Computed values

Within LDA, stibnite Sb2S3 (remark: without LO-TO splitting) is found to have a highest optical phonon frequency at Γ of 323 cm⁻¹. Within PET-OMat, harmonic, on a structure that the potential relaxed and DFT didn't, tetragonal BiOBr (remark: without LO-TO splitting) is found to have a highest optical phonon frequency at Γ of 472 cm⁻¹. Within r2SCAN+D3, NaCl-type NaI (remark: without LO-TO splitting) is found to have a highest optical phonon frequency at Γ of 126 cm⁻¹. Experiment gives NaI (Fm-3m) a highest zone-centre phonon of 115 cm⁻¹ (film, far-infrared transmission). Within rev-vdW-DF2, Be in P63/mmc (remark: without LO-TO splitting) is found to have a highest optical phonon frequency at Γ of 694 cm⁻¹.